With PBEsol+DMFT, we obtain for the (010) surface of Ru3Ga2Al (Cmmm) (6.3 Å film) a max. long-lived d moment (PM state) of 0.203 μB, a largest instantaneous d-shell moment m_inst of 1.503 μB and a quasiparticle mass enhancement 1/Z of 1.269.

Calculations on Ge-site Si (SiGe) in GeSH₂ (Cm) (1 in 9) with r²SCAN+rVV10 yield an a-axis length of 5.926 angstrom, a lattice parameter b of 3.420 angstrom, a unit-cell parameter c of 7.787 angstrom, an average of the 3 shortest interatomic distances from the doping site of 2.290 angstrom and a lattice volume change on a per-atom basis of -0.840 %.

Calculations on a neutral Sc vacancy (VSc) (next to 2 As and 3 S) in Sc₈As₄S₃ (C2/m) (30-atom cell) with hybrid DFT (HSE06) yield a density of states within about 0.4 eV of the Fermi energy of 0.287 states/eV per atom.

Calculations on a neutral Ag vacancy (VAg) in Pd₅Ag₂Bi (C2/m) (32-atom cell) with hybrid DFT (HSE06) yield a density of states within about 0.4 eV of the Fermi energy of 0.272 states/eV per atom.

Calculations on Y8C3N (R-3m) with hybrid DFT (HSE06) yield a calculated bandgap energy of 0.0 eV.

Calculations on W-site Sb (SbW) (site 3 of 3) in W₃MoS₂Te₆ (Pmm2) (1 in 6) with rVV10 (remark: doubtful) yield a substitutional energy of 2.2 eV.

Experiment gives PtB (P63/mmc) a volume of 9.91 Å³/atom (diffraction). Calculations on PtB (P-3m1) with DFT (PBEsol) yield a volume per atom of 11 Å^3/atom.

With DFT (r2SCAN), we obtain for Pb substituting for Bi in Pt5GaBi (P4/mmm) (1 in 4) a substitutional energy of -0.2 eV.

Calculations on a (111) film of Pd6Zn2B (about 9 Å thick (on the ordered crystal's own axes)) with HSE12s yield a vacuum work function of 4.6 eV.

Calculations on Ni-site Co (CoNi) (site 1 of 4) in Ni₂InSn (Pmm2) (1 in 12) with hybrid DFT (HSE06) yield a density of states within about 0.4 eV of the Fermi energy of 0.346 states/eV per atom.

Calculations on neutral Fe on the Co site (FeCo) (site 2 of 2) in Fe₅Co₃ (P4/mmm) (32-atom cell, Fe-rich) with r²SCAN+rVV10 (remark: doubtful: it includes the strain energy of another functional's geometry) yield an energy of formation of -0.1 eV.

Calculations on N-site C (CN) in La₆Sn₂NO (Fm3̄m) (1 in 4) with mBEEF (remark: doubtful: it includes the strain energy of another functional's geometry) yield a substitutional energy of 2.4 eV.